We ran r²SCAN on F8Li5Lu (I-4m2) and found that its electron effective mass is 0.73 mₑ.
When Nb3Ti (Fm-3m) is calculated with HSE06 (remark: doubtful: it includes the strain energy of another functional's geometry), the E_form is 0.08 eV atom⁻¹.
When Ag4Au3CuP4 (I-42m) is calculated with PBEsol (remark: without LO-TO splitting), the ω_max(Γ) is 317 cm-1.
We ran PET-OMAD-S (machine-learned potential) on CaTe5Zn4 (I-4m2) and found that its E_form is -0.56 eV atom⁻¹.
When Ag2Ga2LaSr (P-3m1) (ε_[11-20] = +2.4%, uniaxial) is calculated with vdW-DF-C09 (remark: doubtful), the energy relative to the unstrained structure is 3.202 meV per atom.
We ran r²SCAN on Pd3ScZn2 (P4/mmm) (cell parameters taken from Mg2ScPd3) and found that its density of states within about 0.2 eV of the Fermi energy is 0.421 states/eV per atom, its orientationally averaged unscreened plasma frequency is 5.479 eV, its free-carrier plasma energy in the ab plane is 5.374 eV, its free-carrier plasma energy in the c direction is 5.684 eV, its direction-averaged ρλ is 11.58 10⁻¹⁶ Ω m² and its (ρλ)_ab is 12.61 10⁻¹⁶ Ω m².
In the lab, KInSe2 (C2/c) shows a band gap of 2.71 eV (film, UV/visible spectroscopy). When KInSe2 (P-3m1) is calculated with rev-vdW-DF2, the computed Eg^dir is 1.173 eV.
When AsBaRb (P6_3/mmc) is calculated with PET-OMat-S (machine-learned potential), the elastic stiffness constant C44 is 20.22 GPa, the ν_VRH is 0.257, the polycrystalline longitudinal elastic wave velocity vl is 3.018 km/s, the transverse sound velocity vt of the polycrystalline aggregate is 1.726 km/s and the elastic-constant Debye temperature TD is 172.9 K.